1. cubic barium dichloride (Fm$\bar{3}$m): PBEsol ε(0) 7.5 [experiment: BaCl2 (Pnma): static permittivity 9.81 (298 K)]
2. Zr2Hf3N5 (I4/mmm): PBEsol average volume per atom 11.5 Å³ per atom
3. GeSSe, sheet, on the lattice of SnSSe: PBE (remark: without LO-TO splitting) top zone-centre optical mode 308 cm-1
4. BaCaF4 (P4/mmm), +3% biaxial strain in the (001) plane, other dimensions held: PBE calculated E$_{gap}$ 6.05 eV
5. tetragonal Pt$_2$LaZn (P4/mmm): PET-OMat-S (machine-learned potential) lowest optical-branch frequency at the BZ center (negative for an imaginary mode) 49.51 cm-1
6. spinel tricobalt tetraselenide: PW91 density of states within about 0.4 eV of the Fermi energy 0.723 states/eV per atom
7. rhombohedral Lu$_2$Zn$_{17}$ (R$\bar{3}$m): PBE density of states within about 0.4 eV of the Fermi energy 0.243 states/eV per atom
8. C15 Ni$_2$Y: PBE Poisson's ratio (Hill) 0.322, polycrystalline longitudinal sound velocity 5.115 km s⁻¹, speed of sound (shear waves, polycrystal) 2.621 km s⁻¹, θ$_D$^el 352.7 K [experiment: Ni2Y (F-43m): Debye temperature 295 K (polycrystal, calorimetric, Cp/T against T² below 4 K)]
9. tetragonal AlPO$_4$ (aluminium orthophosphate) (I$\bar{4}$): r²SCAN density 2.196 g/cm^3, average distance from each atom to its closest neighbor 1.562 angstrom, cell parameter a 4.997 angstrom, c 7.385 angstrom, average nearest-neighbor distance at the 4-coordinate Al site 1.738 angstrom [experiment: a = 4.85, c = 6.6 Å (diffraction); AlPO4 (trigonal, P3121): density 2.56 g/cm³ (single crystal, 298 K)]
10. cementite (Fe3C) (Pnma): LDA density of states within about 0.4 eV of the Fermi energy 0.965 states/eV per atom, spin polarization near E$_F$ -20.13 %, largest local magnetic moment (spin contribution) 1.995 μ_B
11. rhombohedral Sb$_5$Sn (R32): r²SCAN density of states within about 0.2 eV of the Fermi energy 0.523 states/eV per atom
12. cubic BaSrHfGeO$_6$ (F$\bar{4}$3m): SCAN average volume per atom 12.6 Å³ per atom
13. tetragonal CsAgF$_3$ (I4/mcm), -3.6% biaxial strain in the (100) plane: PBEsol average volume per atom 16.7 Å³ per atom [experiment: unstrained CsAgF3 (I4/mcm): volume 17.94 Å³/atom (diffraction)]
14. rhombohedral Pt$_3$IrAl$_4$ (R3), +2% uniaxial strain along [0001], other dimensions held: PET-MAD-S 1.6 (machine-learned potential) energy difference ΔE with respect to the unstrained lattice 5.012 meV per atom, uniaxial stress (tension positive) 5.395 GPa
15. trigonal BAlAsSb (P3m1): PBEsol average volume per atom 20.5 Å³ per atom
16. trigonal GeSiCSn (P3m1), at 4 GPa: SevenNet-0 (machine-learned potential) (remark: doubtful: it relaxed to a cell whose proportions differ from the given one's by over 8%) average volume per atom 17.5 Å³ per atom
17. monoclinic GaLu$_3$O$_6$ (Cm): MACE-MPA-0 (machine-learned potential) E$_{form}$ -3.26 eV/atom
18. monoclinic MgZn$_2$O$_3$ (Cm), +1.2% biaxial strain in the (100) plane: MACE-MPA-0 (machine-learned potential) energy difference ΔE with respect to the unstrained lattice 1.892 meV per atom, mean in-plane stress σ$_∥$ (positive = tensile) 2.036 GPa
19. tetragonal Pt$_2$Cu$_3$ (I4/mmm): SevenNet-0 (machine-learned potential) (remark: doubtful: it relaxed to a cell whose proportions differ from the given one's by over 8%) C$_{44}$ 58.43 GPa
20. monoclinic HfTiO$_4$ (hafnium titanate) (C2/m), +2.4% biaxial strain in the (001) plane: PBEsol (remark: doubtful) energy difference ΔE with respect to the unstrained lattice 12.60 meV per atom
21. rhombohedral ScBN$_2$ (R3m): PBEsol E$_{form}$ -0.77 eV/atom
22. trigonal AgCu (P3m1), -2.25% biaxial strain in the (11-20) plane, other dimensions held: EAM (force field) energy difference ΔE with respect to the unstrained lattice 15.30 meV per atom, mean in-plane stress σ$_∥$ (positive = tensile) -7.950 GPa
23. hcp elemental cadmium (P6$_3$/mmc): LDA density of states within about 0.2 eV of the Fermi energy 0.223 states/eV per atom, avg. Fermi velocity v$_F$ 14.04 10⁵ m/s
24. rock-salt hafnium(III) nitride: revPBE average volume per atom 11.9 Å³ per atom [experiment: volume 11.53 Å³/atom (diffraction)]
25. monoclinic Li$_6$S$_2$HI (C2): PBEsol+D3 effective mass of electrons 0.43 m₀
26. TaVW2 (P2/m): PBE K$_0$ 244 GPa
27. monoclinic SnSiGe (Cm), +1.6% biaxial strain in the (100) plane, other dimensions held: PBE lowest optical-branch frequency at the BZ center (negative for an imaginary mode) 61.73 cm-1
28. orthorhombic Sn$_2$SiGeO$_8$ (Immm), +2% biaxial strain in the (001) plane: PBEsol reciprocal of the direction-averaged inverse hole effective mass 1.401 m₀
29. Sr4AlSbO8 (C2/m): r²SCAN average volume per atom 13.6 Å³ per atom
30. monoclinic Mg$_2$GeSiN$_4$ (Pc), +2% uniaxial strain along [100], other dimensions held: LDA reciprocal of the direction-averaged inverse hole effective mass 1.570 m₀, energy difference ΔE with respect to the unstrained lattice 4.086 meV per atom, uniaxial stress (tension positive) 6.129 GPa
31. Y3Sc2AlN6 (Cm): r²SCAN effective mass of electrons 0.25 m₀
32. cubic CsBr (caesium bromide) (Pm$\bar{3}$m), on the lattice of CsI: PBE0@PBE calculated E$_{gap}$ 5.54 eV [experiment: unstrained CsBr (CsCl type, Pm-3m): band gap 7.3 eV (mostly low-temperature values)]